Simulation summary

formula & symmetry & system & functional & remark & result & experimental value \\
\hline
tetragonal PdCs$_{2}$I$_{6}$ & I4/mmm, tetragonal & biaxial ε$_{∥}$ = +1%, (001) plane & HSE06@PBE & - & calculated minimum direct energy gap 1.211 eV & - \\
rhombohedral HfYC$_{2}$ & R-3m, rhombohedral & in the YNbC$_{2}$ lattice & DFT (PBEsol) & - & total DOS at the Fermi energy 0.429 states/eV per atom; average Fermi velocity 6.445 10⁵ m/s & - \\
Sr5Bi3 & P63/mcm & +1.5% uniaxial strain along [1-100] & DFT (PBEsol) & - & mean atomic volume 37.6 Å3/atom & - \\
Mg2ZnCl6 & C2/m & -1% biaxial strain in the (001) plane & HSE06@PBE & - & calculated minimum direct energy gap 6.319 eV & - \\
orthorhombic TaLa$_{3}$O$_{7}$ & C222$_{1}$, orthorhombic & - & DFT (PBEsol) & - & calculated minimum direct energy gap 3.741 eV & TaLa3O7 (orthorhombic weberite, Cmcm): band gap 4.6 eV \\
MoIrSiGe & Pmm2 & - & WC & - & D(E) averaged from about 0.4 eV below to about 0.4 eV above E$_{F}$ 0.540 states/eV per atom & - \\
1T-PtSe$_{2}$ & P-3m1, trigonal & biaxial ε$_{∥}$ = +0.5%, (0001) plane & PBE+D3(BJ) & - & D(E) averaged from about 0.2 eV below to about 0.2 eV above E$_{F}$ 0.245 states/eV per atom; average Fermi velocity 4.839 10⁵ m/s & - \\
trigonal ordered Hg$_{0.5}$Zn$_{0.5}$S & P3m1, trigonal & pressurized to 2 GPa & DFT (PBEsol) & - & mean atomic volume 21.5 Å3/atom & - \\
Sb$_{3}$GaSe$_{4}$Te$_{2}$ & - & two-dimensional crystal, ε$_{biax}$ = +0.5% in plane & DFT (PBEsol) & doubtful & conduction band minimum below the vacuum level 4.67 eV & - \\
tetragonal AgNaCl$_{2}$ & P4/mmm, tetragonal & - & DFT (PBEsol) & - & formation energy per atom -1.14 eV per atom & - \\
3C-SiC & F-43m, cubic & biaxial ε$_{∥}$ = +1.5%, (001) plane & EDIP (force field) & - & total energy per atom referenced to zero strain 6.116 meV/atom; mean biaxial stress (tension positive) 6.132 GPa & - \\
orthorhombic Al$_{8}$Co$_{3}$Ir$_{5}$ & Amm2, orthorhombic & biaxial ε$_{∥}$ = +1%, (100) plane & DFT-LDA & - & a-axis length 2.902 Å; lattice constant b 5.900 Å; unit cell dimension c 23.46 Å; crystal density 11.19 g/cm^3; average nearest-neighbour interatomic distance 2.506 Å; shortest Co–neighbor distance in the first coordination shell 2.446 Å & - \\
hexagonal FeCu & P-6m2, hexagonal & biaxial ε$_{∥}$ = -1%, (10-10) plane & r2SCAN meta-GGA & - & mean atomic volume 11.6 Å3/atom & - \\
rhombohedral ReWS$_{4}$ & R3m, rhombohedral & - & LAK & - & calculated E$_{g}$ 0.00 eV & - \\
rhombohedral GaAgSSe & R3m, rhombohedral & - & DFT-LDA & - & formation energy per atom -0.05 eV per atom & - \\
hexagonal MoCrB$_{4}$ & P-6m2, hexagonal & - & PET-OMat-S (machine-learned potential) & - & elastic stiffness constant C$_{44}$ 216.6 GPa & - \\
tetragonal AlTlF$_{4}$ & I4/mcm, tetragonal & - & DFT-LDA & - & mean atomic volume 12.9 Å3/atom & volume 14.11 Å³/atom (diffraction) \\
cubic YH$_{3}$ & - & (001) biaxial strain, ε$_{∥}$ = +2.4%, ε$_{⊥}$ = 0 & DFT (PBEsol) & doubtful & D(E) averaged from about 0.2 eV below to about 0.2 eV above E$_{F}$ 0.086 states/eV per atom & - \\
tetragonal TaSiC$_{2}$ & P-4m2, tetragonal & - & optB88-vdW & - & formation energy per atom 0.10 eV per atom & - \\
c-BP & - & uniaxially strained by -3% along [110], zero transverse strain & PBE+D3 & doubtful & total energy per atom referenced to zero strain 13.84 meV/atom; uniaxial stress σ (positive in tension) -13.16 GPa & - \\
rhombohedral Na$_{3}$SI & R3, rhombohedral & in the Ag$_{3}$SI lattice & WC & - & calculated E$_{g}$ 2.88 eV & - \\
In$_2$GaAlS$_5$O & Cm & under uniaxial strain of -1.2% in the [010] direction & SevenNet-l3i5 (machine-learned potential) & - & mean atomic volume 19.9 Å3/atom & - \\
monoclinic AgHgPd$_{2}$ & C2/m, monoclinic & - & DFT (PBE) & - & mean atomic volume 17.3 Å3/atom & - \\
Zn & Fm-3m & - & DFT-LDA & - & calculated E$_{g}$ 0.00 eV & Zn (phase not stated): band gap 0 eV (a metal, no gap) \\